Calculations on theta-Al2O3 (C2/m) with DFT-PBEsol yield a lattice constant a of 11.81 Å, a lattice constant b of 2.921 Å and a lattice constant c of 5.637 Å. Measurements on it find a = 11.86, c = 5.63 Å (powder, X-ray diffraction, on the paper's own axes).
With DFT-PBE, we obtain for the (001) surface of TaNbW2 (C2/c) (9.2 Å film) a mean distance to the nearest neighbour of 2.712 Å, a distance between the film's outermost nuclei of 6.918 Å and a shortest distance between two atoms of 2.672 Å.
Calculations on the (11-20) surface of NaMoO2 (R-3m) (8.5 Å film) with DFT-r2SCAN yield a work function of 2.27 eV.
With DFT-PBEsol, we obtain for SnSi₄C₃Ge₂ (P3m1) a formation energy of 0.38 eV/atom.
Calculations on the B3 AlAs(110) surface (thickness t = 10.1 Å) with DFT-r2SCAN yield a calculated band gap of 1.13 eV. When bulk AlAs (F-43m) is measured, the band gap is 2.2 eV (298 K).
With rev-vdW-DF2, we obtain for the LaYO₃(112̄0) surface (P3m1) (thickness t = 5.7 Å) an electron affinity of 1.72 eV.
With DFT-PBEsol, we obtain for SrCu2O3 (Cmmm) a density of states within about 0.4 eV of the Fermi level of 0.309 states/eV per atom.
With DFT (LDA), we obtain for the trigonal Te(101̄1) surface (thickness t = 8.5 Å) a surface energy of 0.43 J/m2.
Calculations on Sc3GaN4 (Pm-3m) with DFT-PBE yield a volume of 11.2 Å³/atom.
Calculations on neutral H at an interstitial site in tungstenite (WS₂) (P6₃/mmc) (tungsten-rich, 24 atoms/cell) with r²SCAN+rVV10 (remark: doubtful: it includes the strain energy of another functional's geometry) yield a formation energy of 1.82 eV.
With PBE+D3(BJ), we obtain for a sheet of InGaS2 (R3m) (3 layers) (remark: doubtful) an ionization potential of 6.26 eV.
Calculations on Cd substituting for Bi in RbBi2 (Fd-3m) (6.25% Cd) with DFT-PBE (remark: doubtful) yield a density of states within about 0.4 eV of the Fermi level of 0.424 states/eV per atom.
With DFT-PBEsol, we obtain for Te-site Sb (site 2 of 3) in Hg₂Zn₄Se₃Te₃ (P3m1) (1 in every 9 substituted) a lattice constant a of 4.208 Å, a lattice constant c of 21.13 Å, a mean distance from the doped site to its 4 nearest neighbours of 2.578 Å and a change in volume per atom of -0.545 %.
With PET-OMat-S+D3(BJ) (machine-learned potential), we obtain for Sr2SeS (P4/mmm) a volume of 28.5 Å³/atom.
Calculations on ordered W₀.₅Mo₀.₅ (Cmmm) with DFT-PBE yield a density of states within about 0.2 eV of the Fermi level of 0.545 states/eV per atom and a mean Fermi velocity of 7.615 10⁵ m/s.
With vdW-DF-C09, we obtain for Nb-site Hf in NbMoB₄ (P6/mmm) (1 in every 4 substituted) a density of states within about 0.4 eV of the Fermi level of 0.374 states/eV per atom.
With PBE+D3, we obtain for La₄Al₃GaO₁₂ (R3̄) a calculated band gap of 4.20 eV.
With SevenNet-l3i5 (machine-learned potential), we obtain for the Cs₂PtCl₃I₃(112̄0) surface (R3m) (thickness t = 12.1 Å) a surface energy of 0.03 J/m2.
With DFT-r2SCAN, we obtain for TiSi3O8 (Immm) an electron effective mass of 1.62 m_e.
Calculations on N-site P in cubic ZrN (1 in every 16 substituted) with DFT (LDA) yield a density of states within about 0.4 eV of the Fermi level of 0.324 states/eV per atom.
Calculations on substitutional As in diamond cubic Si (Fd3̄m) (1 in every 32 substituted) with DFT-PBE yield a substitution energy of 0.48 eV.
With BLYP, we obtain for Si-site Bi in WSiC₂ (P6₃mc) (12.5% Bi-doped) a density of states within about 0.4 eV of the Fermi level of 0.373 states/eV per atom.
Calculations on Ta₃W₅ (Pmmm) with PET-OMat-S (machine-learned potential) yield a volume of 16.8 Å³/atom.
With rev-vdW-DF2, we obtain for the ZrTa₂C₃(010) surface (Pmmn) (thickness t = 4.6 Å) (remark: doubtful: it includes the strain energy of another functional's geometry) a surface energy of 2.15 J/m2.